Simulation summary

PET-OMat-S (machine-learned potential) gives HMnSe2 (Cmcm) a Voigt–Reuss–Hill shear modulus of 15.93 GPa, a modulus of elasticity (Hill average) of 42.17 GPa, a Voigt-Reuss-Hill Poisson ratio ν_VRH of 0.324, a polycrystalline P-wave velocity of 3.632 km s⁻¹, a transverse wave speed c_T in a polycrystalline solid of 1.853 km s⁻¹ and an elastic-constant Debye temperature T_D of 231.1 K.

PET-OMat-S (machine-learned potential) predicts that SrGaSO2 (P4/mmm) has a Voigt–Reuss–Hill shear modulus of 23.76 GPa, a modulus of elasticity (Hill average) of 65.62 GPa, a stiffness matrix element C11 of 167.5 GPa, a stiffness matrix element C12 of 100.4 GPa, a stiffness matrix element C13 of 46.65 GPa and a stiffness matrix element C33 of 128.7 GPa.

MACE-MPA-0 (machine-learned potential) predicts that TiWCo6 (P4/mmm) has a Voigt–Reuss–Hill shear modulus of 126.5 GPa, a modulus of elasticity (Hill average) of 318.3 GPa, a stiffness matrix element C11 of 349.3 GPa, a stiffness matrix element C12 of 159.4 GPa, a stiffness matrix element C13 of 156.6 GPa and a stiffness matrix element C33 of 332.9 GPa.

Experiment gives ZnSe (F-43m) a shear modulus of 29.1 GPa and a Young's modulus of 70 GPa (CVD material). Stillinger-Weber (force field) gives wurtzite ZnSe a Voigt–Reuss–Hill shear modulus of 27.08 GPa, a modulus of elasticity (Hill average) of 71.02 GPa, a stiffness matrix element C11 of 100.5 GPa, a stiffness matrix element C12 of 45.30 GPa, a stiffness matrix element C13 of 42.39 GPa and a stiffness matrix element C33 of 103.2 GPa.

PET-MAD-S 1.6 (machine-learned potential) gives ordered Ge2.5Si0.5N4 (I-4) a Voigt–Reuss–Hill shear modulus of 117.5 GPa, a modulus of elasticity (Hill average) of 299.1 GPa, a stiffness matrix element C11 of 307.1 GPa, a stiffness matrix element C12 of 175.2 GPa, a stiffness matrix element C13 of 174.7 GPa and a stiffness matrix element C33 of 313.2 GPa.

When InAs (F-43m) is measured, the shear modulus is 28 GPa and the Young's modulus is 76 GPa (polycrystal). PW91 gives 2H-InAs (remark: doubtful) a Voigt–Reuss–Hill shear modulus of 23.20 GPa, a modulus of elasticity (Hill average) of 60.10 GPa, a stiffness matrix element C11 of 81.85 GPa, a stiffness matrix element C12 of 38.60 GPa, a stiffness matrix element C13 of 25.40 GPa and a stiffness matrix element C33 of 97.82 GPa.

PET-OMAD-S (machine-learned potential) gives LiCuIn2S4 (I-4) a Voigt–Reuss–Hill shear modulus of 19.92 GPa, a modulus of elasticity (Hill average) of 53.18 GPa, a stiffness matrix element C11 of 67.60 GPa, a stiffness matrix element C12 of 44.79 GPa, a stiffness matrix element C13 of 46.59 GPa and a stiffness matrix element C33 of 71.59 GPa.

SevenNet-l3i5 (machine-learned potential) predicts that Pb2HfSnO6 (R3m) has a Voigt–Reuss–Hill shear modulus of 63.89 GPa, a modulus of elasticity (Hill average) of 162.6 GPa, a stiffness matrix element C11 of 222.0 GPa, a stiffness matrix element C12 of 83.90 GPa, a stiffness matrix element C13 of 69.10 GPa and a stiffness matrix element C33 of 188.0 GPa.

PET-MAD-S 1.6 (machine-learned potential) gives ordered Sc0.5In0.5N (P3m1) a Voigt–Reuss–Hill shear modulus of 47.41 GPa, a modulus of elasticity (Hill average) of 127.1 GPa, a stiffness matrix element C11 of 220.8 GPa, a stiffness matrix element C12 of 115.8 GPa, a stiffness matrix element C13 of 105.9 GPa and a stiffness matrix element C33 of 139.6 GPa.

MACE-MPA-0 (machine-learned potential) gives Fe5Mn (P-3m1) a Voigt–Reuss–Hill shear modulus of 65.33 GPa, a modulus of elasticity (Hill average) of 143.7 GPa, a stiffness matrix element C11 of 196.6 GPa, a stiffness matrix element C12 of 17.76 GPa, a stiffness matrix element C13 of -26.57 GPa and a stiffness matrix element C33 of 217.2 GPa.

As measured, SiC (P63mc) has a shear modulus of 195 GPa (α (mainly 6H), ceramic, hot-pressed, Al-based sintering aid, ultrasonic wave speeds), a Young's modulus of 450 GPa (6H, approximate value), a Poisson's ratio of 0.17 (6H) and a Vickers hardness of 25 GPa (6H, approximate value, substrate in annealed joint). GFN1-xTB (tight binding) gives 6H-SiC (P63mc) a Voigt–Reuss–Hill shear modulus of 135.7 GPa, a modulus of elasticity (Hill average) of 333.2 GPa, an energy relative to the P-6m2 phase of -401.7 meV/atom, a Voigt-Reuss-Hill Poisson ratio ν_VRH of 0.228 and a Vickers hardness H_V from an empirical formula of 20.49 GPa.

In the lab, Si (Fd-3m) shows a shear modulus of 66.6 GPa (isotropic aggregate from single-crystal data), a Young's modulus of 165 GPa (bulk), a Poisson's ratio of 0.279 and a longitudinal speed of sound of 9.04 km/s. In the lab, Si (cubic, Fd-3m) shows a Knoop hardness of 1150 kgf/mm² (298 K). EDIP (force field) gives R8 Si (R-3) (remark: doubtful: it relaxed to a cell whose proportions differ from the given one's by over 8%) a Voigt–Reuss–Hill shear modulus of 12.37 GPa, a modulus of elasticity (Hill average) of 35.67 GPa, an energy relative to the diamond cubic phase of 272.3 meV/atom, a Voigt-Reuss-Hill Poisson ratio ν_VRH of 0.441, a Vickers hardness H_V from an empirical formula of 1.868 GPa and a polycrystalline P-wave velocity of 6.841 km s⁻¹.

SevenNet-0 (machine-learned potential) predicts that Rh2NiCu2 (Immm) has a Voigt–Reuss–Hill shear modulus of 55.28 GPa, a modulus of elasticity (Hill average) of 151.8 GPa, a Voigt-Reuss-Hill Poisson ratio ν_VRH of 0.373, a polycrystalline P-wave velocity of 5.181 km s⁻¹, a transverse wave speed c_T in a polycrystalline solid of 2.328 km s⁻¹ and an elastic-constant Debye temperature T_D of 334.6 K.

PET-OMat-S (machine-learned potential) predicts that CoPt2Ni9 (Cmmm) has a Voigt–Reuss–Hill shear modulus of 89.52 GPa and a modulus of elasticity (Hill average) of 234.1 GPa.

Experiment gives CoTi (Pm-3m) a shear modulus of 54 GPa, a Young's modulus of 143 GPa, a C11 of 203 GPa (rectangular parallelepiped resonance), a C12 of 129 GPa (rectangular parallelepiped resonance) and a C44 of 68 GPa (rectangular parallelepiped resonance). MACE-MPA-0 (machine-learned potential) predicts that CsCl-type CoTi has a Voigt–Reuss–Hill shear modulus of 41.60 GPa, a modulus of elasticity (Hill average) of 115.0 GPa, a stiffness matrix element C11 of 199.3 GPa, a stiffness matrix element C12 of 144.3 GPa, a stiffness matrix element C44 of 54.88 GPa and a Voigt-Reuss-Hill Poisson ratio ν_VRH of 0.382.

Stillinger-Weber (force field) gives Zn4SSe2Te (Pmm2) a Voigt–Reuss–Hill shear modulus of 32.60 GPa and a modulus of elasticity (Hill average) of 86.18 GPa.